Calculations on BiRuO4 (P21/c) with Meep, on r2SCAN with the gap of HSE06 yield a WGP extinction ratio at 248 nm of 23.3 dB and a wire-grid transmittance T at λ = 248 nm of 49 %.
With r2SCAN+rVV10, we obtain for InGa2P3 (Cc) a lattice thermal conductivity along the most conductive direction at 300 K (BTE, r2SCAN) of 41.73 W/(m K).
Calculations on inverse spinel nickel gallate (No. 74) with Boltzmann equation in r2SCAN+U (remark: without scattering by spins) yield a lattice thermal conductivity anisotropy κ$_{max}$/κ$_{min}$ at 300 K (r2SCAN+U, BTE) of 1.04, a lattice thermal conductivity along the least conductive direction at 300 K (BTE, r2SCAN+U) of 35.41 W/(m K), a directionally averaged κ$_L$ at 300 K (BTE, r2SCAN+U) of 35.96 W/(m K) and an orientationally averaged lattice contribution to the thermal conductivity for a crystallite size of 50 nm at 300 K (DFT+U, r2SCAN functional) of 10.0 W/(m K). As measured, NiGa2O4 (alloy, Fd-3m) has a thermal conductivity of 4 W/(m K) (film, 40 nm, 295 K, time-domain thermoreflectance).
With DFT (r2SCAN), we obtain for MoGeSi (No. 153) a bulk modulus B$_0$ of 198 GPa.